First-principles data

PET-OMat-S (machine-learned potential) gives MgPtCu2 [P4/mmm] a highest Gamma-point phonon wavenumber of the calculated cell of 310.1 1/cm.

MS-PBEl gives Cd2SeTe [P-4m2] a calculated band-gap energy of 0.74 eV.

rVV10 predicts that Sb3GaSe2S2Te2 [Cm] (remark: doubtful) has a hole effective mass mh* harmonically averaged over directions of 0.353 mₑ.

DFT (LDA) predicts that Y4InAl [P-6m2] has a cell volume per atom of 25.6 Å^3/atom.

LAK gives Cd4S2SeTe [P4mm] an electronic DOS in a window of about ±0.2 eV centered on the Fermi energy of 0.086 states/eV per atom.

DFT (r2SCAN) gives Sn5GeSi2C2 [Cm] an average distance between Si and its 4 nearest neighbours of 2.560 angstrom and an average distance between C and its 4 nearest neighbours of 2.240 angstrom.

mBEEF predicts that Sc2SnAs [R-3m] has an electronic DOS in a window of about ±0.2 eV centered on the Fermi energy of 0.328 states/eV per atom and an average Fermi velocity of 5.715 10⁵ m/s.

PET-MAD-S 1.6+D3(BJ) (machine-learned potential) gives Y4Se3SCl4 [Fmm2] (+1.5% shear strain between [100] and [001]) a lowest optical phonon frequency at Γ (imaginary shown as negative) of 61.84 1/cm.

DFT-PBEsol predicts that Y3Ru2Au [P4/mmm] has a polycrystalline P-wave velocity of 4.291 km s⁻¹, a transverse elastic wave velocity in the polycrystal of 2.160 km s⁻¹ and a θD from the mean sound velocity of 265.5 K.

DFT (r2SCAN) predicts that ilmenite NiTiO3 (+3% uniaxial strain along [1-100]) (remark: not the ground state) has a total magnetic moment per atom of 0.40 μB per atom. In the lab, unstrained NiTiO3 (R-3) shows a saturation moment per atom of 0.446 μB (in a saturating field, 1.5 K, pulsed-field magnetisation).

DFT (LDA) gives HfPdGe [F-43m] a cell volume per atom of 18.1 Å^3/atom.

vdW-DF2 gives NiAu2Zn [Pmmm] a formation energy of -0.03 eV atom⁻¹.